| compound | symmetry | system | functional | remark | result | observed |
|---|---|---|---|---|---|---|
| C6H14N4O4S2 | P-1 | at 0.5 GPa | r²SCAN+D4 | - | average volume per atom 9.6 Å^3/atom | C6H14N4O4S2 (P-1) at ambient pressure: volume = 10.37 Å³/atom (100 K, diffraction) |
| Zr4Ti3Al5V4 | I4mm | - | r2SCAN | - | density of electronic states g(E) within roughly 0.4 eV on either side of the Fermi level 0.953 states/eV per atom | - |
| C₅FeO₅ | #15 | -1% biaxial strain in the (001) plane | rVV10 | - | average electron effective mass 4.76 m₀ | - |
| Cu2ZnGeS2Se2 | P1 | - | PBEsol | doubtful: the gap is so narrow that the bands may be inverted | average electron effective mass 0.07 m₀ | - |
| ScTiNb₂Si₂ | #46 | - | r2SCAN | - | density of electronic states g(E) within roughly 0.4 eV on either side of the Fermi level 0.672 states/eV per atom | - |
| BaPbGe2O6 | Fm-3m | - | MACE-MPA-0 (machine-learned potential) | - | average volume per atom 12.3 Å^3/atom | - |
| CeNF | R-3m | - | PBEsol | - | C13 90.56 GPa; C33 189.9 GPa; C44 68.45 GPa; VRH Poisson's ratio 0.297; longitudinal wave velocity of the polycrystalline aggregate 5.656 km/s; transverse wave speed cT in a polycrystalline solid 3.037 km/s | - |
| Ni₅Cu₂Au₂ | #71 | - | BEEF-vdW | - | magnetic moment per atom 0.19 μB/atom | - |
| UIrAl | #189 | - | LDA | - | magnetic moment per atom 0.46 μB/atom | net moment = 0.32 μB/atom (at a low temperature, by magnetisation measurements, on a single crystal) |
| ZrNi2As2 | I4/mmm | - | r2SCAN | - | E_f -0.58 eV per atom | - |
| Co₇In | #225 | - | PBEsol | - | average volume per atom 11.5 Å^3/atom | - |
| Ru₂FeNiAl₄ | #99 | - | PBEsol | without LO-TO splitting | ω_max(Γ) 371 cm^-1 | - |
| TaNbNi₄ | #164 | - | HSE06 | - | average volume per atom 12.6 Å^3/atom | - |
| Cu₂GaAlO₄ | #164 | - | PET-MAD-S 1.6 (machine-learned potential) | - | average volume per atom 10.4 Å^3/atom | - |
| Mg₂SnCdSe₄ | #12 | -0.75% biaxial strain in the (010) plane | PET-MAD-S 1.6 (machine-learned potential) | - | strain energy per atom 0.973 meV/atom; mean biaxial stress (tension positive) -0.900 GPa | - |
| YNiSi | #109 | - | HSE06 | - | E_f -0.86 eV per atom | - |
| Pt3AgRu4 | P2/m | - | PET-OMat-S (machine-learned potential) | - | K0 233 GPa | - |
| face-centered cubic iridium | - | -3% biaxial strain in the (110) plane | MN12-SX | - | calculated bandgap 0.00 eV | unstrained Ir (Fm-3m): band gap = 0 eV (a metal, no gap) |
| LuAg₅ | #12 | - | r2SCAN | - | ρ_calc 10.61 g/cm^3; average distance from each atom to its closest neighbor 2.931 Å; unit cell dimension a 9.467 Å; b 4.112 Å; lattice constant c 6.040 Å; interaxial angle β in the conventional cell 108.0 degrees | - |
| RbBiSTe | #160 | - | ωB97X | - | calculated bandgap 6.21 eV | - |
| TaMoCN | #186 | P3m1 order with 25% unlike pairs | vdW-DF2 | doubtful: it includes the strain energy of another functional's geometry | energy relative to the P3m1 ordering with 12% unlike pairs 12.64 meV/atom | - |
| γ-indium monoselenide | - | -1% uniaxial strain along [1-100] | r²SCAN+D3(BJ) | - | average volume per atom 29.4 Å^3/atom | - |
| Sr2CaMgCu4Sb4 | C2/m | -1% biaxial strain in the (001) plane | r2SCAN | - | longest Mg–X distance (X = first-shell neighbor) 3.208 Å; strain perpendicular to the (001) plane 0.578 % | - |
| rubidium lead bromide | #62 | on the lattice of CsPbBr3 | PBEsol | - | calculated bandgap 2.77 eV | - |